Calculated properties

compound	symmetry	case	theory	remark	result	experiment
TiCu2Al	P4/mmm	-	DFT-r2SCAN	-	calculated band gap 0.0 eV	-
lanthanum cobalt aluminum arsenide La₂Co₂AlAs	P4mm, tetragonal	biaxial ε_∥ = +1%, (001) plane	DFT-PBEsol	-	net moment 0.2 μB per atom	-
rock-salt tin monoselenide	-	biaxial ε_∥ = +1.6%, (001) plane	DFT-PBEsol	-	lowest optical phonon at the zone centre (negative if imaginary) -28.71 cm⁻¹	-
magnesium zinc gallium oxide MgZnGa₄O₈	F4̄3m, cubic	-	mBJ	-	mean electron mass 0.36 electron masses	-
HfSiC₂	P6₃mc, hexagonal	(0001) in-plane biaxial strain of +1.6%, no out-of-plane cell relaxation	optB88-vdW	-	mean electron mass 0.35 electron masses	-
ZrS₂ (zirconium(IV) sulfide)	-	nanosheet, using the ZrSe₂ cell parameters	DFT-PBEsol	-	ionization potential 6.8 eV	-
cadmium zinc sulfide CdZnS₂	P3m1, trigonal	-	DFT (LDA)	doubtful	mean electronic relative permittivity 6.429	-
BaSr2Sn3O9	P4/mmm	+3% biaxial strain in the (001) plane, other dimensions held	HSE06@PBE	-	calculated band gap 2.2 eV	-
strontium niobium zirconium oxide Sr₂NbZrO₆	P4/mmm, tetragonal	-	DFT-PBEsol	-	density of states within about 0.2 eV of the Fermi level 0.238 states/eV per atom	-
In2GaSb3	Imm2	on the lattice of In2AlSb3	DFT-PBEsol	-	mean distance to the nearest neighbour 2.711 Å; mean distance from the Ga site to its 4 nearest neighbours 2.671 Å	-
AlBNSb	Pmm2, orthorhombic	-	PET-MAD-S 1.6 (machine-learned potential)	-	volume 15 Å³ per atom	-
tin germanide SnGe₃	R3m, rhombohedral	-	LAK	-	volume 28 Å³ per atom	-
beta-manganese dioxide	-	biaxial ε_∥ = -1.5%, (001) plane	DFT-PBEsol	-	lattice constant a 4.310 Å; lattice constant c 2.864 Å; density 5.427 g/cm³; mean distance to the nearest neighbour 1.854 Å; shortest distance from Mn to its first shell of neighbours 1.854 Å; longest distance from Mn to its first shell of neighbours 1.864 Å	unstrained MnO2 (beta-MnO2 (pyrolusite, rutile type), tetragonal, P42/mnm): a = 4.4, c = 2.874 Å (powder XRD); unstrained MnO2 (tetragonal, P42/mnm): density = 5.08 g/cm³ (298 K)
MoTe₂ (molybdenum ditelluride)	-	nanosheet, biaxial strain ε_∥ = +3%	DFT-PBE	-	energy relative to the unstrained cell 22.17 meV/atom; mean in-plane stress, positive in tension 2.981 N/m	-
La-Ag-Al compound LaAg₂Al₃	P6/mmm, hexagonal	-	DFT-r2SCAN	-	elastic constant C33 179.1 GPa; elastic constant C44 58.56 GPa; Poisson's ratio (Hill average) 0.249; longitudinal speed of sound in a polycrystal 5.200 km/s; transverse speed of sound in a polycrystal 3.008 km/s; elastic Debye temperature 367.2 K	-
w-boron nitride	-	biaxial ε_∥ = -0.8%, (101̄0) plane	revPBE	-	calculated band gap 5.4 eV	unstrained BN (phase not stated): band gap = 5.8 eV (298 K)